Simulation summary

Task: estimate the r2SCAN+rVV10 result for K3GaSb2 (Ibam).
Answer: band centre from the valence band top (filled shells, Sb 5s) -8.16 eV, electrons per atom (filled shells, Sb 5p) 4.2 and band centre from the valence band top (filled shells, Sb 5p) -1.17 eV

Q: What does DFT-r2SCAN give for orthorhombic VRh5Ga4 (Cmmm)?
A: The net moment is 0.01 μB per atom.

Q: What does DFT-r2SCAN give for tetragonal ZrPd3In2 (P4/mmm)?
A: The calculated band gap is 0.00 eV.

Q: What does r2SCAN+U give for triclinic Fe5Ti3O12 (P1)?
A: The bulk over shear modulus is 2.53, the longitudinal sound speed is 7.68 km/s, the transverse sound speed is 3.91 km/s, the mean sound speed is 4.38 km/s, the Debye temperature is 596 K and the minimum lattice thermal conductivity is 1.8 W/(m K).

Task: estimate the r2SCAN+rVV10 result for monoclinic C8H10Cl2O4Pb2 (P21/c).
Answer: electrons per atom (filled shells, C 2p) 2.7, band centre from the valence band top (filled shells, C 2p) -4.36 eV, electrons per atom (filled shells, O 2p) 4.7, band centre from the valence band top (filled shells, O 2p) -3.25 eV, electrons per atom (filled shells, Cl 3p) 5.5 and band centre from the valence band top (filled shells, Cl 3p) -1.61 eV

Q: What does DFT-r2SCAN give for tetragonal Ba3Si4 (P42/mnm)?
A: The energy of formation is -0.51 eV per atom.
Experiment gives it a formation enthalpy of -354.9 kJ/mol (powder, Knudsen effusion vapour pressures).

Task: estimate the DFT-r2SCAN result for orthorhombic Mg3NiCu2 (Cmmm).
Answer: field gradient Vzz (Ni) -0.64 ×10²¹ V/m², field gradient's asymmetry (Ni) 0.10, quadrupole coupling size (Ni) 2.51 MHz, highest NQR line (Ni) 1.26 MHz, field gradient Vzz (Cu) 0.67 ×10²¹ V/m² and field gradient's asymmetry (Cu) 0.04

Task: estimate the r2SCAN+rVV10 result for FrMnTe2 (C2/c).
Answer: sizes of spin moments (with spin-orbit coupling, Mn) 3.99 μB and net spin moment (with spin-orbit coupling) 4.02 μB per formula unit

Task: estimate the DFT-r2SCAN result for tetragonal Zr2Bi (I4/mmm).
Answer: volume 23.9 Å³ per atom

Q: What does DFT-r2SCAN give for trigonal Li2Ac3OsO9 (P-3m1)?
A: The calculated band gap is 0.00 eV.

Q: What does DFT-r2SCAN give for tetragonal Y2ScMg (P4mm)?
A: The net moment is 0.01 μB per atom.

Task: estimate the DFT-HSE06 result for trigonal NaAgMoBr6 (P-31c).
Answer: calculated least direct gap 0.97 eV